DFT-PBE predicts that the (010) surface of SnGe4STe4 (space group Cm) (4.2 Å film) has an electron affinity (EA) of 3.91 eV.
DFT (LDA) gives a substitutional Zr impurity at the Ti site in TiMoSi₂ (space group Pmn2₁) (doped with 12.5% zirconium) a near-Fermi-level density of states (DOS, window half-width ≈ 0.4 eV) of 0.582 states/eV per atom.
PBE+D3(BJ) predicts that a neutral Sb vacancy in BiSbN2F2 (space group C2/c) (24-atom cell, from the pure elements) has an energy of formation of 7.77 eV.
vdW-DF-C09 predicts that the BaFe₂P₂O₈ (100) surface (space group P-1) (film thickness 12.1 Å) has an E_vac − E_VBM of 4.59 eV.
DFT-r2SCAN predicts that a neutral vacancy on the P sublattice (next to 3 Ca and 6 Li) in LiCaP (space group P31m) (calculated in a cell of 27 atoms) has a total spin moment ms of the cell of 1 Bohr magnetons and a max. atomic spin moment ms of 0.036 Bohr magnetons.
DFT-PBEsol predicts that Sn2Si7Ge (space group Cm) has an excess enthalpy over a mechanical mixture of C2/m SnGe₄ and C2/m SnSi₄ of 6.457 meV per atom.
WC gives a substitutional In impurity at the Si site (site 4 of 8) in ordered Ge₀.₀₆₂₅Si₀.₉₃₇₅ (space group Amm2) (substitution level 1/30) (remark: doubtful: it includes the strain energy of another functional's geometry) an energy of substitution of 1.29 eV.
DFT-PBE gives the CaNi₂Ge₂ (100) surface (space group I4/mmm) (film thickness 6.1 Å) an electron work function of 3.52 eV.
DFT (LDA) gives rock salt HfC (space group Fm-3m) a unit-cell parameter a of 4.577 Å, a theoretical density of 13.20 g cm⁻³, an average nearest-neighbor distance ⟨dNN⟩ of 2.288 Å and a shortest nearest-neighbor distance of 2.288 Å. Experiment gives it a = 4.636 Å (X-ray diffraction) and a density of 12.6 g/cm³ (theoretical density).
rev-vdW-DF2 gives Bi₃SbTe₆ (space group Pm) a cell volume per atom of 34.3 Å³ per atom.
DFT-PBEsol gives the (100) surface of W2Mo3 (space group C2/m) (12.8 Å film) a surface energy σ of 3.42 J/m2.
MACE-MPA-0 (machine-learned potential) predicts that Fe₂Ni₃ (space group C2/m) has a bulk modulus B of 183 GPa.
PET-OMAD-S (machine-learned potential) predicts that the In₄GaAs₄Sb (11-20) surface (space group R3m) (film thickness 4.3 Å) has a surface energy σ of 0.46 J/m2.
DFT (LDA) predicts that the chalcopyrite CuGaSe₂ (110) surface (film thickness 4.0 Å) has a surface energy σ of 0.53 J/m2.
revPBE gives the (10-10) surface of w-BN (space group P63mc) (8.8 Å film) an E_vac − E_VBM of 6.18 eV.
DFT (LDA) predicts that a (10-10) surface slab of TaMo₃N₄ (thickness: approx. 7 Å) has an electron work function of 4.86 eV.